With HSE06@PBE, we obtain for the (110) surface plane of diamond (carbon) (film thickness: 5.0 Å, termination: H) a computed energy band gap of 3.2 eV. Experimentally, bulk C (diamond, Fd-3m) has a band gap of 5.5 eV (300 K).

Calculations on a nanosheet of InS (indium monosulfide) (P6<sub>3</sub>/mmc) (1L) with vdW-DF-C09 yield a cleavage energy E<sub>cl</sub> of 0.4 J/m².

With PBE+D3(BJ), we obtain for a nanosheet of Bi<sub>4</sub>SeTe<sub>5</sub> (P2/m) (1L) an electron affinity χ of 4.4 eV.

Calculations on O-site N in α-quartz silica (5.56% N substitution) with MS2 yield a total magnetic moment per cell of 1 μB and a largest local magnetic moment (spin contribution) of 0.571 μB.

With DFT (r2SCAN), we obtain for the (100) surface of lautite (CuAsS) (Pnma) (11.4 Å film) an electron affinity χ of 4.2 eV.

Calculations on Cs<sub>2</sub>CrFeCl<sub>6</sub> (C2/m) with DFT (r2SCAN) yield a magnetic moment per atom of 0.8 Bohr magnetons per atom.

Calculations on the (100) surface plane of Zn<sub>3</sub>S<sub>2</sub>Se (Imm2) (5.7-Å-thick slab) with HSE06@PBE yield an ionisation energy of 6.6 eV.

With MACE-MPA-0+D3(BJ) (machine-learned potential), we obtain for B-site Ge in NaMgBO<sub>3</sub> (C2/c) (site fraction 1/6) a substitution energy E<sub>sub</sub> of 4.5 eV.

With PET-OMat-S+D3(BJ) (machine-learned potential), we obtain for Sn<sub>2</sub>GeSi<sub>2</sub>CN<sub>8</sub> (Pm) (remark: doubtful: the cell and its end members may not have kept one structure) an E<sub>mix</sub> (ref. Sn<sub>2</sub>GeSi<sub>3</sub>N<sub>8</sub> and Sn<sub>2</sub>GeC<sub>3</sub>N<sub>8</sub>, both Pm) of -2.241 meV atom⁻¹.

With revPBE, we obtain for Hf<sub>2</sub>Sn<sub>2</sub>S<sub>3</sub>Te<sub>4</sub>Se (Pm) a density of states N(E) averaged over approximately E<sub>F</sub> ± 0.4 eV of 0.276 states/eV per atom.

With DFT (r2SCAN), we obtain for a (110) film of CoFe (about 10 Å thick, with Mo for the outermost Fe) a vacuum work function of 4.8 eV.

With PBE+D3(BJ), we obtain for the (100) surface of In3P2As (I-4m2) (6.4 Å film) an ionisation energy of 5.1 eV.

Calculations on a neutral S vacancy (site 1 of 5) in HgZn5S5Te (P3m1) (36-atom cell, from the pure elements) with SevenNet-0 (machine-learned potential) yield a defect formation enthalpy ΔH<sub>f</sub> of 3.9 eV.

With DFT (PBE), we obtain for a neutral N vacancy (next to 3 Ga and 1 In) in InGa<sub>3</sub>N<sub>4</sub> (Amm2) (biaxial ε<sub>∥</sub> = -0.5% in (010) ({110} in cubic indices), 32 atoms/cell, μ<sub>i</sub> from the pure elements) a defect formation enthalpy ΔH<sub>f</sub> of 2.3 eV.

With revTPSS, we obtain for a neutral Ti vacancy in TiSnSe4 (P-3m1) (24-atom cell, from the pure elements) (remark: doubtful: it includes the strain energy of another functional's geometry) a defect formation enthalpy ΔH<sub>f</sub> of 5.0 eV.

Calculations on Cr3S4-type tricobalt tetraselenide with DFT-LDA yield a density of states N(E) averaged over approximately E<sub>F</sub> ± 0.2 eV of 0.884 states/eV per atom, an electron spin polarization in an energy window around E<sub>F</sub> of -10.40 % and a largest local magnetic moment (spin contribution) of 0.230 μB.

With PBE+D3(BJ), we obtain for a neutral Se vacancy (next to 3 W) in WMoSe<sub>4</sub> (P-6m2) (24-atom supercell, referenced to the pure elements) a defect formation enthalpy ΔH<sub>f</sub> of 3.2 eV.

With PBE+D3(BJ), we obtain for ZrCl<sub>4</sub> (zirconium tetrachloride) (P2/c) a maximum zone-centre vibrational frequency of the computational cell of 396.4 1/cm.

With DFT (PBEsol), we obtain for a neutral Si self-interstitial in Si<sub>5</sub>GeN<sub>8</sub> (Pm) (28-atom supercell, referenced to the pure elements) a defect formation enthalpy ΔH<sub>f</sub> of 5.7 eV.

Calculations on Nb-site Hf in TaNb<sub>2</sub>CN<sub>2</sub> (Immm) (25% Hf substitution) with DFT (PBE) yield a lattice constant a of 3.157 Å, a lattice parameter b of 4.440 Å, a c of 9.551 Å, an average of the 6 shortest interatomic distances from the doping site of 2.232 Å and a change in average atomic volume of 1.637 %.

With DFT (PBE), we obtain for P substituting for S (next to 1 Mg and 3 Zn) in MgCdZn2S4 (R3m) (25% P) (remark: doubtful) a total magnetic moment per cell of 0.183 μB and a largest local magnetic moment (spin contribution) of 0.066 μB.

Calculations on the (110) surface plane of LaB<sub>6</sub> (lanthanum hexaboride) (Pm-3m) (5.8-Å-thick slab) with DFT-LDA yield a vacuum work function of 5.0 eV. Experiment gives the (110) surface of LaB6 (Pm-3m) a work function of 2.65 eV (single crystal, (110) face, 300 K, field-emission retarding potential).

With DFT-LDA, we obtain for MnP-type chromium phosphide a density of states N(E) averaged over approximately E<sub>F</sub> ± 0.2 eV of 0.874 states/eV per atom.

With DFT (PBE), we obtain for the (010) surface plane of PdNiGe<sub>2</sub> (P2<sub>1</sub>/m) (3.6-Å-thick slab) a vacuum work function of 4.6 eV.